Simulation summary

compound  space group  system  functional  remark  result  measured
ScRuLa2O6  Fm-3m  -  LDA  -  density 7.092 g/cm3; average distance from each atom to its closest neighbor 2.116 Å; lattice constant a 7.867 Å; ⟨dNN⟩ (Sc site, 6-fold coordination) 1.989 Å  -
VCa2GeO6  P4/mmm  -  GGA-PBEsol  -  density 4.695 g/cm3; average distance from each atom to its closest neighbor 2.021 Å; lattice constant a 3.745 Å; c lattice constant 7.558 Å; ⟨dNN⟩ (V site, 6-fold coordination) 1.890 Å  -
Ba2TiSnO6  Fm-3m  -  GGA-PBEsol  -  density 6.672 g/cm3; average distance from each atom to its closest neighbor 2.166 Å; lattice constant a 8.117 Å; ⟨dNN⟩ (Ba site, 12-fold coordination) 2.870 Å  -
PbSnO3 (lead metastannate)  Amm2  -  GGA-PBEsol  -  density 8.994 g/cm3; average distance from each atom to its closest neighbor 2.104 Å; lattice constant a 4.078 Å; b lattice parameter 5.794 Å; c lattice constant 5.845 Å; ⟨dNN⟩ (Sn site, 6-fold coordination) 2.062 Å  PbSnO3 (phase not stated): density 8.1 g/cm³
Al4NPAs2  R3m  -  r²SCAN  -  density 3.317 g/cm3; average distance from each atom to its closest neighbor 2.226 Å; lattice constant a 3.763 Å; c lattice constant 37.09 Å; mean radius of the first coordination shell around the aluminum site 2.308 Å  -
WNiF6  R-3  -  GGA-PBE  doubtful  density 5.339 g/cm3; average distance from each atom to its closest neighbor 1.961 Å; lattice constant a 5.201 Å; c lattice constant 14.20 Å; ⟨dNN⟩ (Ni site, 6-fold coordination) 2.113 Å  -
rock-salt tin(II) sulfide  -  -  GGA-PBEsol  -  density 5.308 g/cm3; average distance from each atom to its closest neighbor 2.868 Å; lattice constant a 5.735 Å; ⟨dNN⟩ (S site, 6-fold coordination) 2.868 Å  a = 5.8 Å (NaCl type, 298 K); SnS (orthorhombic, Pnma): density 5.08 g/cm³
4H-tin(IV) sulfide  -  -  PBE+D3(BJ)  -  density 4.498 g/cm3; average distance from each atom to its closest neighbor 2.579 Å; lattice constant a 3.663 Å; c lattice constant 11.62 Å; shortest distance between tin and a neighbouring atom 2.579 Å  a = 3.647, c = 11.811 Å (4-layer polytype); SnS2 (berndtite (beta), P-3m1): density 4.46 g/cm³
β-trisilicon tetranitride  P6_3/m  -  GGA-PBEsol  -  density 3.177 g/cm3; average distance from each atom to its closest neighbor 1.737 Å; lattice constant a 7.627 Å; c lattice constant 2.911 Å; ⟨dNN⟩ (Si site, 4-fold coordination) 1.739 Å  density 3200 kg/m³ (β), a = 7.59, c = 2.92 Å (β, powder, X-ray and electron diffraction)
hcp Co  P63/mmc  -  GGA-PBEsol  -  density 9.435 g/cm3; average distance from each atom to its closest neighbor 2.440 Å; lattice constant a 2.456 Å; c lattice constant 3.970 Å; shortest distance between cobalt and a neighbouring atom 2.440 Å  density 8.9 g/cm³ (α, hcp, 293 K), a = 2.507, c = 4.069 Å (X-ray diffraction)
WSSe  R3m  -  PBE+D3(BJ)  -  density 8.840 g/cm3; average distance from each atom to its closest neighbor 2.451 Å; lattice constant a 3.218 Å; c lattice constant 18.53 Å; ⟨dNN⟩ (W site, 6-fold coordination) 2.471 Å  -
Heusler SnRh2Mn  -  -  GGA-PBEsol  -  density 10.55 g/cm3; average distance from each atom to its closest neighbor 2.687 Å; lattice constant a 6.205 Å; ⟨dNN⟩ (Sn site, 8-fold coordination) 2.687 Å  a = 6.242 Å (diffraction)
HfZrNb2O8  Pmm2  -  GGA-PBEsol  -  density 7.766 g/cm3; average distance from each atom to its closest neighbor 2.148 Å; lattice constant a 3.543 Å; b lattice parameter 4.986 Å; c lattice constant 7.064 Å; ⟨dNN⟩ (Nb site, 8-fold coordination) 2.150 Å  -
Sc2YAlO6  R3  -  LDA  -  density 4.628 g/cm3; average distance from each atom to its closest neighbor 1.968 Å; lattice constant a 5.277 Å; c lattice constant 13.47 Å; ⟨dNN⟩ (Y site, 6-fold coordination) 2.283 Å  -
Sc3Al2BN6  C2/m  -  GGA-PBEsol  -  density 3.771 g/cm3; average distance from each atom to its closest neighbor 1.822 Å; lattice constant a 9.765 Å; b lattice parameter 4.396 Å; c lattice constant 5.974 Å; interaxial angle β in the conventional cell 103.0 deg  -
Hf3SnGe4  P3m1  -  GGA-PBE  -  density 7.318 g/cm3; average distance from each atom to its closest neighbor 2.650 Å; lattice constant a 4.532 Å; c lattice constant 24.11 Å; ⟨dNN⟩ (Hf site, 4-fold coordination) 2.680 Å  -
GeSSe  Cc  -  LDA  -  density 4.321 g/cm3; average distance from each atom to its closest neighbor 2.270 Å  GeSSe (β): density 3.6 g/cm³ (after shock compression)
AgCo2Li3O6  C2/m  -  GGA-PBEsol  -  density 5.178 g/cm3; average distance from each atom to its closest neighbor 1.911 Å; lattice constant a 14.24 Å; b lattice parameter 2.810 Å; c lattice constant 5.565 Å; interaxial angle β in the conventional cell 99.48 deg  -
CdHgSTe  P-4m2  -  GGA-PBE  -  density 6.280 g/cm3; average distance from each atom to its closest neighbor 2.677 Å; lattice constant a 4.459 Å; c lattice constant 12.57 Å; ⟨dNN⟩ (Cd site, 4-fold coordination) 2.721 Å  -
NaTl (sodium thallide)  P4/mmm  Pm-3m site ordering  GGA-PBE  -  density 6.632 g/cm3; average distance from each atom to its closest neighbor 3.332 Å  -
fcc metallic rhodium  -  -  GGA-PBE  -  density 12.14 g/cm3; average distance from each atom to its closest neighbor 2.710 Å; lattice constant a 3.833 Å; ⟨dNN⟩ (Rh site, 12-fold coordination) 2.710 Å  density 12.4 g/cm³ (cubic), a = 3.796 Å (fcc, 293 K)
rock-salt scandium mononitride  Fm-3m  -  r²SCAN  -  density 4.269 g/cm3; average distance from each atom to its closest neighbor 2.255 Å; lattice constant a 4.510 Å; ⟨dNN⟩ (Sc site, 6-fold coordination) 2.255 Å  density 4.21 g/cm³ (cubic, theoretical (fully dense) density), a = 4.502 Å (rocksalt)
Ta2O5 (tantalum(V) oxide)  P-1  -  GGA-PBEsol  -  density 7.570 g/cm3; average distance from each atom to its closest neighbor 1.919 Å; lattice constant a 3.848 Å; b lattice parameter 3.876 Å; c lattice constant 6.778 Å; mean radius of the first coordination shell around the tantalum site 1.948 Å  Ta2O5 (phase not stated): density 8.2 g/cm³ (printed as specific gravity)
zinc-blende AlP  F-43m  +2.4% biaxial strain in the (110) plane  GGA-PBE  -  density 2.222 g/cm3; average distance from each atom to its closest neighbor 2.401 Å; minimum first-shell distance around Al 2.401 Å; distance from aluminum to the furthest atom in its first coordination sphere 2.429 Å; lattice strain perpendicular to the (110) planes -1.317 %  unstrained AlP (cubic, F-43m): density 2.4 g/cm³ (300 K)